{"compound": "orthorhombic Ta5WMo6", "space_group": "Immm", "method": "DFT-r2SCAN", "average volume per atom [Å³/atom]": 16}
{"compound": "orthorhombic NbNiGe", "space_group": "Pnma", "method": "DFT-r2SCAN", "average volume per atom [Å³/atom]": 14}
{"compound": "TaWMo2Ge4Si4", "space_group": "Imm2", "method": "DFT-HSE06", "average volume per atom [Å³/atom]": 14}
{"compound": "monoclinic Sc2Pd3Au4", "space_group": "C2/m", "method": "DFT-r2SCAN", "average volume per atom [Å³/atom]": 17}
{"compound": "CsAlH2", "space_group": "Cmcm", "method": "DFT-PBEsol", "average volume per atom [Å³/atom]": 23}
{"compound": "Ni5Cu4", "space_group": "I4/mmm", "method": "MEAM (force field)", "average volume per atom [Å³/atom]": 11}
{"compound": "orthorhombic VWMo2Si8", "space_group": "Cmm2", "method": "DFT-PBEsol", "average volume per atom [Å³/atom]": 13}
{"compound": "orthorhombic Zr3GeO", "space_group": "Cmcm", "method": "r²SCAN+D3(BJ)", "average volume per atom [Å³/atom]": 17}
{"compound": "orthorhombic barium zinc oxysulfide (BaZnOS)", "space_group": "Cmc21", "method": "DFT-PBEsol", "average volume per atom [Å³/atom]": 21, "experimental value": "BaZnOS (Cmcm): volume = 19.47 Å³/atom (240 K, diffraction)"}
{"compound": "W2Co3Pt4", "space_group": "C2/m", "method": "PET-OMat-S (machine-learned potential)", "average volume per atom [Å³/atom]": 14}
{"compound": "monoclinic ZrAg4", "space_group": "C2/m", "method": "r²SCAN+D3(BJ)", "average volume per atom [Å³/atom]": 18}
{"compound": "monoclinic InGa3As2Sb2", "space_group": "Cm", "method": "DFT-HSE06", "average volume per atom [Å³/atom]": 27}
{"compound": "tetragonal Hf2WSi2", "space_group": "P4/mbm", "method": "r²SCAN+SOC", "average volume per atom [Å³/atom]": 16}
{"compound": "hexagonal Cu3Al", "space_group": "P63/mmc", "method": "PET-OMat-S (machine-learned potential)", "average volume per atom [Å³/atom]": 12}
{"compound": "orthorhombic MgCd2Te3", "space_group": "Cmc21", "method": "DFT-HSE06", "average volume per atom [Å³/atom]": 35}
{"compound": "SrPd2InSi", "space_group": "P4/nmm", "method": "DFT-PBEsol", "average volume per atom [Å³/atom]": 20}
{"compound": "monoclinic ZrTi3O8", "space_group": "Pm", "method": "rigid-ion Morse (force field)", "average volume per atom [Å³/atom]": 12}
{"compound": "Cd4Zn6Te3SSe6", "space_group": "Pm", "method": "PET-OMat-S (machine-learned potential)", "average volume per atom [Å³/atom]": 27}
{"compound": "orthorhombic RuPN", "space_group": "Pmn21", "method": "DFT-r2SCAN", "average volume per atom [Å³/atom]": 12}
{"compound": "rhombohedral CoNi5Al9", "space_group": "R3", "method": "DFT-PBEsol", "average volume per atom [Å³/atom]": 13}
{"compound": "Hg6Zn5CdSe4Te8", "space_group": "Fmm2", "method": "Stillinger-Weber (force field)", "average volume per atom [Å³/atom]": 29}
{"compound": "rhombohedral Sc2CF2", "space_group": "R-3m", "method": "rev-vdW-DF2", "average volume per atom [Å³/atom]": 13}
{"compound": "orthorhombic Y6PtZn5", "space_group": "Cmmm", "method": "DFT-r2SCAN", "average volume per atom [Å³/atom]": 22}
{"compound": "Au2Ag", "space_group": "I4/mmm", "method": "SevenNet-0 (machine-learned potential)", "average volume per atom [Å³/atom]": 18}
{"compound": "CdSn2Se3", "space_group": "I4/mmm", "method": "r²SCAN+rVV10", "average volume per atom [Å³/atom]": 26}
{"compound": "monoclinic Rb6Na2Au4BiSb3", "space_group": "Cm", "method": "DFT-r2SCAN", "average volume per atom [Å³/atom]": 35}
{"compound": "monoclinic PtAg2Cu5", "space_group": "Cm", "method": "SevenNet-l3i5 (machine-learned potential)", "average volume per atom [Å³/atom]": 14}
{"compound": "monoclinic CsKCdPbO4", "space_group": "P2/m", "method": "MACE-MPA-0 (machine-learned potential)", "average volume per atom [Å³/atom]": 18}
{"compound": "rhombohedral Ba2PtPdGa6", "space_group": "R-3m", "method": "DFT-r2SCAN", "average volume per atom [Å³/atom]": 22}
{"compound": "tetragonal Sn2CdS3", "space_group": "I4/mmm", "method": "DFT-r2SCAN", "average volume per atom [Å³/atom]": 24}
{"compound": "tetragonal Mg2Hg3Te4Se", "space_group": "I-4m2", "method": "PET-OMAD-S+D3(BJ) (machine-learned potential)", "average volume per atom [Å³/atom]": 31}
{"compound": "orthorhombic Ni5In", "space_group": "Cmmm", "method": "PET-OMat-S (machine-learned potential)", "average volume per atom [Å³/atom]": 12}